Simulation summary

| crystal | symmetry | case | functional | remark | result | experiment |
|---|---|---|---|---|---|---|
| In4Ga4SeSTe6 | Pm, No. 6 | - | PBEsol | - | density of states within about 0.4 eV of the Fermi energy 0.394 states/eV per atom | - |
| TiV2Cr | Fm-3m, No. 225 | - | MS0 | - | mean atomic volume 13.4 Å^3/atom | - |
| Hg2Cd2S2TeSe | P4/mmm, No. 123 | - | r²SCAN+D3(BJ) | - | mean atomic volume 23.0 Å^3/atom | - |
| BaFe4O7 | P63/m, No. 176 | +1.5% uniaxial strain along [1-100] | MACE-MPA-0 (machine-learned potential) | not the ground state | mean atomic volume 14.2 Å^3/atom | unstrained BaFe4O7 (P63/m): volume 13.27 Å³/atom (diffraction) |
| Rh8Co | I4/mmm | at 2 GPa | PBEsol | - | density of states within about 0.2 eV of the Fermi energy 1.440 states/eV per atom; spin polarization around the Fermi energy 10.90 % | - |
| HfZrSbP | P-6m2, No. 187 | - | PET-MAD-S 1.6 (machine-learned potential) | - | mean atomic volume 20.9 Å^3/atom | - |
| Sr2SOCl2 | C2, No. 5 | - | HSE12s | doubtful | harmonic mean of the directional hole effective masses 2.230 m₀ | - |
| Y2CuZn4Ga3 | P-4m2, No. 115 | +1% biaxial strain in the (100) plane | HSE06 | - | calculated band-gap energy 0.00 eV | - |
| Sr2GaP2O8F2 | P21/c | +1.5% biaxial strain in the (001) plane | PET-OMAD-S+D3(BJ) (machine-learned potential) | without LO-TO splitting | ω_max(Γ) 1036 cm-1 | - |
| BaTl2O4 | Cmcm, No. 63 | +1.5% uniaxial strain along [001], other dimensions held | r²SCAN | - | calculated lowest direct bandgap 0.580 eV | - |
| PtAu15 | P-6m2 | - | EAM (force field) | - | lowest ω_opt(Γ) (< 0 if imaginary) 33.04 cm-1 | - |
| Ba2YFe3O8 | P4/mmm | - | BEEF-vdW | - | density of states within about 0.4 eV of the Fermi energy 0.403 states/eV per atom; spin polarization around the Fermi energy -45.60 %; maximum spin magnetic moment on a single atom 3.682 μB | ordered moment 3.49 μB (for Fe, 295 K, neutron powder diffraction) |
| Cr2TiTe2Se2 | Cm, No. 8 | -0.5% uniaxial strain along [100] | PBEsol | - | total magnetic moment per atom 0.92 μB per atom | - |
| MgC2 | P42/mnm, No. 136 | - | r²SCAN50 | - | calculated band-gap energy 6.52 eV | - |
| TiNbRh6In4 | Cmmm, No. 65 | - | HISS | - | calculated band-gap energy 0.00 eV | - |
| Mg2VO3 | C2/m, No. 12 | - | HISS | - | total magnetic moment per atom 0.00 μB per atom | - |
| Pb3O4 | Pbam | -0.5% uniaxial strain along [100] | HSE06 | - | calculated band-gap energy 2.02 eV | unstrained Pb3O4 (P42/mbc): band gap 2.1 eV (diffuse reflectance spectroscopy) |
| C3H6N8O6 | P-1, No. 2 | at 2 GPa | TASK | doubtful | harmonic mean of the directional hole effective masses 4.396 m₀ | - |
| GaAlPAs | Pmm2, No. 25 | -2% biaxial strain in the (001) plane | GFN1-xTB (tight binding) | - | mean atomic volume 21.8 Å^3/atom | - |
| Ba3As2Sb | P-62m, No. 189 | -3.6% biaxial strain in the (10-10) plane | PBEsol+D3 | - | calculated band-gap energy 0.18 eV | - |
| Zr3GaC | Pm-3m, No. 221 | - | PBEsol | - | density of states within about 0.2 eV of the Fermi energy 0.463 states/eV per atom; G_VRH 82.18 GPa; Hill Young's modulus EH 207.6 GPa; C11 302.2 GPa; C12 67.71 GPa; C44 64.56 GPa | - |
| Hf2TiRu | P4/mmm, No. 123 | +0.75% biaxial strain in the (001) plane | OFR2 | - | mean atomic volume 18.1 Å^3/atom | - |
| 9R-ZnS | R3m | - | r²SCAN | - | mean atomic volume 19.6 Å^3/atom | ZnS (16-layer polytype, P63mc): volume 19.78 Å³/atom (diffraction) |
| GeCrF6 | R-3m, No. 166 | on the lattice of GeWF6 | HSE06 | - | total magnetic moment per atom 0.50 μB per atom | - |